DFT results

[HSE06, with r2SCAN's spin-orbit correction] Zr₃WN₆ (Cmc2₁, #36): theoretical band gap in the photodiode = 2.59 eV
[r2SCAN] epsilon-VO(PO₄) (Cc, #9): electronic permittivity by r2SCAN = 4.25
[r2SCAN+rVV10] LuOF (P2₁/c, #14): theoretical band gap = 5.12 eV
[r2SCAN] hedenbergite (CaFeSi₂O₆), (110) surface plane: surface energy = 0.85 J/m²
[r2SCAN] Pd₅ZnSe (P4/mmm, #123): volume = 15.6 Å³ per atom
[an optimally tuned hybrid with spin-orbit coupling] sulvanite-type Cu3TaSe4 (P-43m): theoretical band gap = 2.80 eV [lab value: optical gap 2.35 eV (at an unstated temperature, by optical absorption)]
[r2SCAN] CaB₂O₄(I), (102) surface plane: surface energy = 0.59 J/m²
[HSEsol] KAg2AsO4 (I-42m): energy of formation = -1.09 eV per atom
[perturbation theory (r2SCAN)] CuCd2AlS4 (I-4): electronic permittivity, as AMSET was given it = 5.9
[vdW-DF-cx] Pt₂In₃ (P3̄m1, #164): energy of formation = -0.47 eV per atom
[r2SCAN+rVV10] GeS (Cmcm, #63): volume = 20.1 Å³ per atom [lab value: GeS (Pnma): volume 20.48 Å³/atom (diffraction)]
[r2SCAN, from the Fermi surface] TaFeB (P6̄2m, #189): mean plasma frequency = 2.33 eV
[r2SCAN] GdCdSn (P6₃/mmc, #194): volume = 26.1 Å³ per atom
[HSE06 with independent particles] MgZn₂Te₃ (Cmc2₁, #36), wavelength: 248: absorption coefficient at 248 nm on HSE06's bands = 99.83 per μm, electronic permittivity by independent particles on HSE06's bands = 6.22
[r2SCAN] Ta₃Mn₂ (I4/mmm, #139): net moment = 0.00 μB per atom
[G0W0 with spin-orbit coupling] tetragonal BiOCl: theoretical band gap = 3.67 eV [lab value: band gap 3.2 eV (indirect)]
[phonons alone in r2SCAN, at 300 K] Nb₃GaC₂ (P6₃/mmc, #194): mean free path of electrons at 300 K in r2SCAN, with any correction for spin-orbit coupling = 5.0 nm, phonon-limited resistivity at 300 K in r2SCAN, with any correction for spin-orbit coupling = 63.87 μΩ cm
[r2SCAN] (101̄3)-oriented HfTa₃C₂ surface (P3̄m1, #164): work function = 3.79 eV
[r2SCAN] (112̄3)-oriented YPd₂In surface (P6₃/mmc, #194): work function = 3.62 eV
[r2SCAN] Sr₆Y₂Al₄O₁₅ (C2, #5): theoretical Kane energy of the transition across the least direct gap = 0.31 eV
[r2SCAN+rVV10] MnAu₈ (I4/mmm, #139): largest atomic moment = 4.35 μB, magnetisation = 0.00 T, size of the spin polarisation at Fermi level = 0.00 %, lead of parallel spins over the best other order = -22 meV per magnetic atom
[r2SCAN] Cd₄Se₃S (Pmn2₁, #31): energy of formation = -0.77 eV per atom
[Boltzmann equation in r2SCAN] Zn₅SeS₄ (I4̄m2, #119): share of the lattice thermal conductivity that is tunnelling between modes at 300 K by the Boltzmann equation in r2SCAN = 1.06 %, ratio of the best direction's lattice thermal conductivity to the worst's at 300 K by the Boltzmann equation in r2SCAN = 1.33, lattice thermal conductivity in its worst direction at 300 K by the Boltzmann equation in r2SCAN = 14.87 W/(m K), mean width of the phonons, as a share of their frequency, at 300 K by the Boltzmann equation in r2SCAN = 1.63 %, mean lattice thermal conductivity in r2SCAN at 300 K = 18.1 W/(m K)
[r2SCAN] (102)-oriented EuIrSi₃ surface (I4mm, #107): surface energy = 1.48 J/m²